Calculated properties

HSE12 predicts that Bi3SbIn4O12 (Pm) (remark: doubtful) has a hole effective mass m_h* harmonically averaged over directions of 2.912 m0.
hybrid DFT (HSE06) predicts that CuNbO3 (C2/m) (-1% biaxial strain in the (001) plane) has a calculated lowest direct band-gap energy E_dir of 2.471 eV, a strain energy E_s of 1.059 meV atom⁻¹ and a mean in-plane stress (negative in compression) of -1.230 GPa. In the lab, unstrained CuNbO3 (C2/m) shows a smallest direct gap of 2.09 eV (powder, diffuse reflectance).
hybrid DFT (HSE06) gives K₄SeSO₆ (P3m1) (biaxially strained by -3% in the (0001) plane) a calculated bandgap energy of 5.84 eV.
DFT (r2SCAN) gives Cu₂AgSbTe₄ (I4̄2m) (biaxially strained by +0.75% in the (110) plane) a calculated bandgap energy of 0.00 eV.
DFT-LDA predicts that YFe2Ga2C (P4/mmm) (-1.5% biaxial strain in the (001) plane) has a density of states within about 0.2 eV of the Fermi energy of 0.589 states/eV per atom, a strain energy E_s of 8.219 meV atom⁻¹ and a mean in-plane stress (negative in compression) of -7.171 GPa.
rVV10 gives MoTiSnS₅Se (Cm) a ΔH_f of -0.79 eV per atom.
DFT (r2SCAN) predicts that Sn₂WZrS₈ (C2/m) has a volume per atom of 23.5 A^3/atom.
DFT (PBEsol) gives WTiB (Cmcm) a compression modulus of 254 GPa.